{"formula": "TaTi₂SiC₄", "sg": "No. 156", "case": "-2.4% uniaxial strain along [0001]", "xc": "DFT-HSE06", "calculated band-gap energy [eV]": 0.00}
{"formula": "ordered Ge₀.₅Si₀.₅O₂", "sg": "No. 109", "case": "+2% uniaxial strain along [110]", "xc": "AM05", "calculated band-gap energy [eV]": 2.95}
{"formula": "SrCu₄In", "sg": "No. 216", "xc": "DFT-r2SCAN", "calculated band-gap energy [eV]": 0.00}
{"formula": "In₃GaP₂Sb₂", "sg": "No. 25", "xc": "DFT-HSE06", "calculated band-gap energy [eV]": 0.44}
{"formula": "ordered Mo₀.₇₅W₀.₂₅S₃", "sg": "No. 1", "xc": "DFT-HSE06", "remark": "doubtful: it relaxed to a cell whose proportions differ from the given one's by over 8%", "calculated band-gap energy [eV]": 1.89}
{"formula": "HfPtSi", "sg": "No. 216", "xc": "PBE0", "calculated band-gap energy [eV]": 2.39}
{"formula": "CsKTe", "sg": "No. 216", "xc": "PBEsol+D3", "remark": "doubtful: the pseudopotential, basis or grid may have caused an error", "calculated band-gap energy [eV]": 1.63}
{"formula": "Hf₂GaSb₃", "sg": "No. 115", "case": "at 4.5 GPa", "xc": "DFT-PBEsol", "calculated band-gap energy [eV]": 0.00}
{"formula": "thortveitite (scandium disilicate)", "xc": "SCAN+rVV10", "calculated band-gap energy [eV]": 4.97}
{"formula": "Li₇TaO₆", "sg": "No. 146", "case": "-2.4% uniaxial strain along [0001]", "xc": "QSGW", "calculated band-gap energy [eV]": 8.13}
{"formula": "yttrium tantalate", "sg": "No. 36", "xc": "DFT-HSE06", "calculated band-gap energy [eV]": 5.20, "lab value": "YTaO4 (P2/c): optical gap = 5.1 eV (at an unstated temperature, from absorption and luminescence, on a powder)"}
{"formula": "Rb₂NaNbO₄", "sg": "No. 121", "xc": "DFT-HSE06", "calculated band-gap energy [eV]": 4.67}
{"formula": "Mg3ZnO4", "sg": "Imm2", "xc": "RS-DDH", "calculated band-gap energy [eV]": 5.36}
{"formula": "CsMgInBr2Cl4", "sg": "C2", "xc": "DFT-HSE06", "calculated band-gap energy [eV]": 4.70}
{"formula": "Mg₂Cd₂HgSeTe₄", "sg": "No. 8", "case": "-1% biaxial strain in the (010) plane", "xc": "DSH", "calculated band-gap energy [eV]": 2.00}
{"formula": "wurtzite boron phosphide", "case": "-2.4% uniaxial strain along [0001]", "xc": "QSGW", "calculated band-gap energy [eV]": 1.97, "lab value": "unstrained BP (adamantine, F-43m): band gap = 2.0 eV (300 K)"}
{"formula": "ordered In₀.₅Al₀.₅P", "sg": "No. 115", "case": "at 1.5 GPa", "xc": "DD-r²SCANH", "calculated band-gap energy [eV]": 2.32, "lab value": "In0.5Al0.5P (zincblende random alloy, F-43m): smallest direct gap = 2.6 eV (film, low-temperature optical absorption)"}
{"formula": "BaTiTa₂O₈", "sg": "No. 164", "xc": "LDA+U", "calculated band-gap energy [eV]": 3.02}
{"formula": "Na₂AgCl₃", "sg": "No. 71", "case": "+2% biaxial strain in the (001) plane", "xc": "DFT-HSE06", "calculated band-gap energy [eV]": 4.01}
{"formula": "W₃MoS₄Te₄", "sg": "No. 156", "case": "-3% biaxial strain in the (0001) plane", "xc": "rVV10", "calculated band-gap energy [eV]": 0.00}
{"formula": "CsHF", "sg": "No. 12", "case": "+1.5% uniaxial strain along [100], other dimensions held", "xc": "DFT-r2SCAN", "calculated band-gap energy [eV]": 6.22}
{"formula": "Ta5VC6", "sg": "P-3m1", "xc": "HSEsol", "calculated band-gap energy [eV]": 0.00}
{"formula": "Lu2ScInO", "sg": "P4/mmm", "xc": "r²SCAN+rVV10", "calculated band-gap energy [eV]": 0.00}
{"formula": "Pd₃FeZn₂", "sg": "No. 123", "xc": "DFT-HSE06", "calculated band-gap energy [eV]": 0.00}
{"formula": "BaHfN2", "sg": "P4/nmm", "xc": "WC", "calculated band-gap energy [eV]": 1.12, "lab value": "band gap = 2.17 eV (polycrystal, optical absorption edge)"}
{"formula": "Mg₂CoZn₂In", "sg": "No. 12", "xc": "r²SCAN+rVV10", "calculated band-gap energy [eV]": 0.00}
{"formula": "NbMnRuIr", "sg": "No. 216", "case": "+1% biaxial strain in the (111) plane, other dimensions held", "xc": "DFT-HSE06", "calculated band-gap energy [eV]": 0.00}
{"formula": "K3RbAu2Sb2", "sg": "Pm", "xc": "DFT-HSE06", "calculated band-gap energy [eV]": 1.50}
{"formula": "Na₂InAsIBr₅", "sg": "No. 1", "xc": "DFT (LDA)", "calculated band-gap energy [eV]": 1.32}
{"formula": "pyrite-type titanium dioxide", "xc": "DFT-r2SCAN", "calculated band-gap energy [eV]": 1.82, "lab value": "TiO2 (anatase, I41/amd): band gap = 3.2 eV (bulk)"}
{"formula": "ordered CdS₀.₂Te₀.₈", "sg": "No. 82", "xc": "DFT-HSE06", "calculated band-gap energy [eV]": 1.52}
{"formula": "Ti₅Rh₃", "sg": "No. 229", "xc": "HSE12", "calculated band-gap energy [eV]": 0.00}